Calculated properties

compound & symmetry & case & method & remark & result & experiment \\
\hline
Hg$_2$Zn$_2$S$_3$Te & #156 & - & Stillinger-Weber (force field) & - & elastic stiffness constant C$_{44}$ 22.02 GPa; VRH Poisson's ratio 0.365; isotropic aggregate V$_P$ 4.286 km s⁻¹; polycrystalline transverse sound velocity 1.976 km s⁻¹; Θ$_D$ (elastic) 229.2 K & - \\
Cd$_2$ZnSe$_3$ & - & (110) film, about 8 Å thick ({21-30} on the underlying hexagonal axes), with S for the outermost Se & vdW-DF2 & - & electron affinity 4.61 eV & - \\
RbScHgBr6 & P312 & - & HSE06 & - & enthalpy of formation -1.53 eV/atom & - \\
NbPtCu & P-6m2 & neutral Cu vacancy, 36-atom cell & optPBE-vdW & - & average DOS within approximately ±0.4 eV of the Fermi level 0.639 states/eV per atom & - \\
GaBN$_2$ (11$\bar{2}$0) surface & #156 & 8.6 Å film & HSE06 & - & surface energy σ 0.47 J m-2 & - \\
H$_2$MnPCO$_6$ & #12 & - & HSE06 & - & calculated maximum gap around the Fermi energy 4.372 eV; calculated electronic gap between occupied and empty levels 4.372 eV; largest local magnetic moment (spin contribution) 4.471 Bohr magnetons & - \\
K$_3$ReC$_4$N$_4$O$_2$ & #2 & neutral O vacancy (VO), 28-atom cell & HSE06 & - & calculated maximum gap around the Fermi energy 1.744 eV; calculated electronic gap between occupied and empty levels 1.744 eV; net spin magnetic moment per cell 2 Bohr magnetons & - \\
Ni2HfGe2 & P4/nmm & (100) surface, 5.6 Å film & PBEsol & - & workfunction 4.41 eV & - \\
HgSnBi$_2$ (110) surface & #225 & 8.1 Å film & PBEsol & - & surface energy σ 0.34 J m-2 & - \\
Ba$_3$Ag$_7$In$_2$ & #166 & - & BEEF-vdW & doubtful: it includes the strain energy of another functional's geometry & enthalpy of formation -0.17 eV/atom & - \\
YGeS & I4/mmm & In substituting for Ge, 1 in 10 & r2SCAN & - & a-axis lattice constant 3.798 Å; unit-cell parameter c 17.66 Å; ⟨d⟩ from the doped site to its 4 NNs 2.786 Å; relative variation of the volume per atom 1.249 % & - \\
In$_4$Ga$_2$Te$_3$Se$_3$ & #8 & sheet, 1 layer & rVV10 & - & cleaving energy 0.34 J m-2 & - \\
MgHgZnS$_3$ & #5 & Sb substituting for Hg (SbHg), 1 in 5 & MN15 & doubtful & calculated maximum gap around the Fermi energy 2.512 eV & - \\
RhSn$_4$ (110) surface & #68 & 11.1 Å film & r2SCAN & - & workfunction 4.28 eV & - \\
Sc$_5$Si$_3$ & #193 & In substituting for Si (InSi), 1 in 12 & HSE06 & - & average DOS within approximately ±0.4 eV of the Fermi level 0.451 states/eV per atom & - \\
Ge$_2$Si$_5$C & #8 & Sn substituting for Si (SnSi) (site 4 of 5), 1 in 30 & r2SCAN+D3(BJ)-ATM+SOC & doubtful: it includes the strain energy of another functional's geometry & energy of substitution 0.15 eV & - \\
CaScSe2 & P4/nmm & neutral Se vacancy (next to 5 Ca and 1 Sc), 32-atom cell & rMS-RPBEl & - & average DOS within approximately ±0.4 eV of the Fermi level 0.394 states/eV per atom & - \\
Mg$_2$CdSe$_3$ (010) surface & #9 & 19.0 Å film & LDA & - & calculated bandgap energy 2.00 eV & - \\
antifluorite dilithium sulfide & - & - & SCAN & doubtful: it includes the strain energy of another functional's geometry & enthalpy of formation -1.54 eV/atom & formation enthalpy = -441.4 kJ/mol (298 K) \\
ZnO & Pbca & (100) surface, 8.2 Å film & r2SCAN & - & electron affinity 4.03 eV & ZnO (P63mc): electron affinity = 4.35 eV (approximate) \\
Ta$_3$Si & #82 & - & r2SCAN & - & average DOS within approximately ±0.4 eV of the Fermi level 0.601 states/eV per atom & - \\
K$_2$Li$_2$ThS$_4$ & #12 & Ca substituting for K (CaK), 1 in 8 & r2SCAN & doubtful: the moment doesn't fit the electron count, so bands are partly filled on this k-mesh & net spin magnetic moment per cell 0.556 Bohr magnetons; largest local magnetic moment (spin contribution) 0.097 Bohr magnetons & - \\
NaAcPb₂S₄ & I4/mmm & (100) slab, 5.9 Å slab & r2SCAN & - & surface energy σ 0.28 J m-2 & - \\
SrMg$_2$Rh (11$\bar{2}$0) surface & #160 & 11.5 Å film & r2SCAN & - & nearest-neighbor distance averaged over all atoms 2.743 Å; geometric slab thickness excluding atomic radii 9.511 Å; minimum nearest-neighbour distance 2.524 Å & - \\